Calculated properties

When tetragonal In₂GaAl₂As₅ (I4̄m2, tetragonal) is calculated with PET-MAD-S 1.6 (machine-learned potential), the volume is 25.0 Å3/atom.
We ran r2SCAN+SOC on monoclinic In₃GaN₂As₂ (Cm, monoclinic) and found that its volume is 19.8 Å3/atom.
When TaVC2 (Pmmn) is calculated with PBEsol, the volume is 10.0 Å3/atom.
We ran PBEsol on rhombohedral Sr₃CaMg₆Ga₂ (R3m, rhombohedral) and found that its volume is 27.1 Å3/atom.
When In2Ga3As4Sb (Cm) is calculated with GFN1-xTB (tight binding), the volume is 25.5 Å3/atom.
When monoclinic Al₃GaN₃As (Cm, monoclinic) is calculated with PBEsol, the volume is 13.1 Å3/atom.
When Pt3TeS3Se2 (P3m1) is calculated with rVV10, the volume is 20.9 Å3/atom.
We ran PET-OMAD-S (machine-learned potential) on tetragonal BaAg₂SiSe₄ (I4̄2m, tetragonal) (+1.5% (001) biaxial strain) and found that its volume is 25.5 Å3/atom.
We ran BEEF-vdW on monoclinic tellurium dioxide (TeO₂) (C2, monoclinic) (at 4.5 GPa) and found that its volume is 14.7 Å3/atom. When TeO2 (P41212) at ambient pressure is measured, the volume is 14.66 Å³/atom (diffraction).
When Lu2Rh2Sb (Immm) is calculated with PET-OMat-S (machine-learned potential), the volume is 20.4 Å3/atom.
When BaO2 (C2/m) is calculated with AM05, the volume is 16.5 Å3/atom. As measured, BaO2 (I4/mmm) has a volume of 16.52 Å³/atom (diffraction).
We ran LDA on hexagonal Be₅Sc (P6/mmm, hexagonal) and found that its volume is 9.9 Å3/atom.